Simulation summary

Compound, Space group, Case, Theory, Result, lab value
CuAu-ordered GaAlN2, P-4m2, +2.4% biaxial strain in the (001) plane, PET-OMat-S (machine-learned potential), elastic strain energy 10.53 meV atom⁻¹; ⟨σ_∥⟩ (tension positive) 6.100 GPa, -
half-Heusler SnAuSc, F-43m, at a pressure of 1 GPa, optB88-vdW, volume 22.8 Å3/atom, SnAuSc (F-43m) at ambient pressure: volume 22.04 Å³/atom (diffraction)
trinickel silicide, Pm-3m, -, MACE-MPA-0 (machine-learned potential), ΔE_f -0.44 eV atom⁻¹, formation enthalpy -148.5 kJ/mol (L12)
Heusler Pd2LiGe, Fm-3m, [001] axis strained uniaxially by -2%, DFT-LDA, DOS within ~0.2 eV of E_F 0.460 states/eV per atom; Fermi velocity averaged over the Fermi surface 6.840 10⁵ m/s, -